First-principles data

We ran PBEsol+SOC on Ag2PbMnCl6 [R-3] and found that its largest spin moment on one atom is 4.423 μB and its largest orbital moment on one atom, in size is 0.005 μB. We ran HSE06 on C incorporated on the O sublattice (C_O) (6-fold site) in orthorhombic KNbO3 (on 1 of 18 sublattice sites) (remark: doubtful: differences from other cells or methods may come from unequal k-meshes, smearings or other settings) and found that its largest spin moment on one atom is 1.122 μB. When double perovskite Ca2NiWO6 is calculated with WC, the largest spin moment on one atom is 1.549 μB. In experiments on it, the ordered moment is 1.94 μB (for Ni, at 10 K, by neutron diffraction, on a powder). When Fe2Co2PtNi3 [Pmm2] is calculated with HSE06, the largest spin moment on one atom is 3.476 μB. We ran r2SCAN on Ba3NiN2O [P4/mmm] and found that its largest spin moment on one atom is 1.080 μB. We ran MGGAC on Mn2Ta2O7 [C2/m] (remark: not the ground state) and found that its largest spin moment on one atom is 4.575 μB. We ran MS0 on Sr3IrO6 [C2/m] and found that its largest spin moment on one atom is 1.625 μB. When Mn3BeSe4 [P-43m] is calculated with HSE03 (remark: not the ground state), the largest spin moment on one atom is 4.523 μB. We ran HISS on CmCl3 [P6_3/m] and found that its largest spin moment on one atom is 6.797 μB. We ran PBEsol on the BaVN3(100) surface [Cmcm] (t_film = 6.4 Å) (remark: doubtful) and found that its largest spin moment on one atom is 0.879 μB. We ran PBEsol on MnSb2Te4 [P-1] (remark: not the ground state; doubtful: the moment doesn't fit the electron count, so bands are partly filled on this k-mesh) and found that its largest spin moment on one atom is 4.198 μB. We ran LDA on MnPtS4 [P2/m] and found that its largest spin moment on one atom is 2.793 μB. When a neutral C interstitial (C_i) in NpNi2Si2 [I4/mmm] (cell size N_atoms = 40) is calculated with PBEsol (remark: doubtful: the result may have an error that comes from the set-up or the analysis), the largest spin moment on one atom is 3.255 μB. We ran PBEsol on Mg4Sc5Ni [P4/mmm] (remark: doubtful: a missing or small moment may come from starting with too little spin, or none) and found that its largest spin moment on one atom is 0.037 μB and its spin polarisation near the Fermi level is 1.91 %. We ran r2SCAN on La2ZnVO6 [R-3] and found that its largest spin moment on one atom is 0.833 μB. We ran PBEsol on the Ba2CrO3F(100) surface [P4/nmm] (t_film = 3.9 Å) and found that its largest spin moment on one atom is 2.283 μB. When the VSnO4(110) surface [I4_1md] (t_film = 4.6 Å) is calculated with HSE06, the largest spin moment on one atom is 0.802 μB. When the NbCrTe5(010) surface [P2_1/m] (t_film = 9.3 Å) is calculated with HSE06, the largest spin moment on one atom is 3.537 μB. When Cs2V5O13 [I4mm] is calculated with PBEsol (remark: doubtful: the moment doesn't fit the electron count, so bands are partly filled on this k-mesh), the largest spin moment on one atom is 0.352 μB. We ran r2SCAN+rVV10 on TlCdCrCl6 [P312] and found that its largest spin moment on one atom is 2.826 μB. We ran MN12-SX on CoHfF6 [R-3] and found that its largest spin moment on one atom is 2.817 μB. When the Ba2CoB2O6(100) surface [C2/m] (t_film = 4.2 Å) is calculated with PBEsol (remark: not the ground state), the largest spin moment on one atom is 2.451 μB. When CrO2 [Pnma] is calculated with M06-SX, the largest spin moment on one atom is 2.335 μB. We ran PBEsol on a film, in (110) orientation, of TiVO4 (~14 Å slab cut parallel to {112} of the tetragonal parent structure, with Se occupying the outermost O sites) and found that its largest spin moment on one atom is 0.969 μB.